Computed values

1. hcp Ni (space group P63/mmc), (0001) surface, 8.2 Å film: PBE net magnetic moment μ 0.6 Bohr magnetons per atom
2. Fe3CoPdNi (space group Amm2): r²SCAN net magnetic moment μ 1.9 Bohr magnetons per atom
3. bcc Fe (space group Im-3m): PBEsol net magnetic moment μ 2.2 Bohr magnetons per atom [measured: saturation moment per atom 2.2 μB (bcc)]
4. CrBr3 (space group R-3), freestanding sheet, 2-layer-thick film: rev-vdW-DF2 net magnetic moment μ 0.8 Bohr magnetons per atom
5. (0001)-oriented Mn3Sn surface (space group P63/mmc), film thickness 6.5 Å: r²SCAN net magnetic moment μ 2.8 Bohr magnetons per atom
6. Cr3S4 (space group C2/m): PBEsol (remark: not the ground state) net magnetic moment μ 1.0 Bohr magnetons per atom
7. (1 1 0)-oriented FeCoB surface (space group Fmmm), film thickness 7.1 Å: PBEsol net magnetic moment μ 1.0 Bohr magnetons per atom
8. L12 Fe3Pt (space group Pm-3m), (111) surface, 6.4 Å film: PBEsol net magnetic moment μ 2.2 Bohr magnetons per atom
9. Mg2Cd2ZnCuO6 (space group Cm): PBEsol net magnetic moment μ 0.1 Bohr magnetons per atom
10. CoZn (space group P-6m2): LDA net magnetic moment μ 0.7 Bohr magnetons per atom
11. RbNiCl3 (space group P63/mmc): rVV10+U net magnetic moment μ 0.4 Bohr magnetons per atom
12. Mo, (111)-oriented film, t ≈ 8 Å, outermost Mo atoms replaced with Fe: AM05 net magnetic moment μ 0.5 Bohr magnetons per atom
13. Heusler VMn2Al (space group Fm-3m), (110) surface, 4.1 Å film: PBEsol (remark: doubtful) net magnetic moment μ 0.7 Bohr magnetons per atom
14. (1 1 0)-oriented face-centered cubic Co surface, film thickness 7.5 Å: PBE net magnetic moment μ 1.7 Bohr magnetons per atom
15. L10 CoPt (space group P4/mmm), (110) surface, 5.7 Å film: r²SCAN net magnetic moment μ 1.3 Bohr magnetons per atom
16. CoFe, (110)-oriented film, film thickness ~8 Å: PBEsol net magnetic moment μ 2.2 Bohr magnetons per atom
17. (1 1 0)-oriented L10 NiFe surface, film thickness 8.7 Å: r²SCAN net magnetic moment μ 1.8 Bohr magnetons per atom
18. Pd4Co2Si3 (space group Amm2): PBE net magnetic moment μ 0.1 Bohr magnetons per atom
19. (10-10)-oriented NiAs-type CrTe surface (space group P63/mmc), film thickness 14.0 Å: r²SCAN net magnetic moment μ 2.0 Bohr magnetons per atom
20. CrVO4 (space group I41md): PBE net magnetic moment μ 0.5 Bohr magnetons per atom
21. (0 1 0)-oriented NbMn surface (space group Cmmm), film thickness 13.4 Å: PBEsol net magnetic moment μ 0.3 Bohr magnetons per atom
22. CoCu (space group P-6m2), (11-20) surface, 8.6 Å film: PBEsol net magnetic moment μ 0.8 Bohr magnetons per atom
23. CsCrAs2Te7 (space group C2): PBE (remark: doubtful: the run may have ended in a false, metastable or unconverged electronic or spin state) net magnetic moment μ 0.0 Bohr magnetons per atom
24. Fe2AsCl (space group P4mm), freestanding sheet, 1 monolayer: PBEsol net magnetic moment μ 1.2 Bohr magnetons per atom
25. FeSb2, (001)-oriented film, t ≈ 8 Å, outermost Fe atoms replaced with Cr: PBE net magnetic moment μ 0.7 Bohr magnetons per atom
26. MgVF5 (space group C2/c): SCAN net magnetic moment μ 0.3 Bohr magnetons per atom
27. L21 CrCo2Al: WC net magnetic moment μ 0.8 Bohr magnetons per atom [measured: saturation moment per atom 0.388 μB]
28. (11-20)-oriented CoAg surface (space group P-6m2), film thickness 5.3 Å: PBEsol net magnetic moment μ 0.9 Bohr magnetons per atom
29. CoPt2Ni (space group Pmmm): AM05 net magnetic moment μ 0.8 Bohr magnetons per atom
30. Fe3Sn (space group Fm-3m): rev-vdW-DF2 net magnetic moment μ 1.5 Bohr magnetons per atom [measured: Fe3Sn (P63/mmc): net moment 1.7 μB/atom (at 2 K, by SQUID magnetometry, on a single crystal)]
31. CuFeSe2 (space group P3m1): PBE net magnetic moment μ 0.9 Bohr magnetons per atom
32. (1 1 0)-oriented full-Heusler MnNi2Sb surface, film thickness 4.2 Å: PBEsol net magnetic moment μ 1.2 Bohr magnetons per atom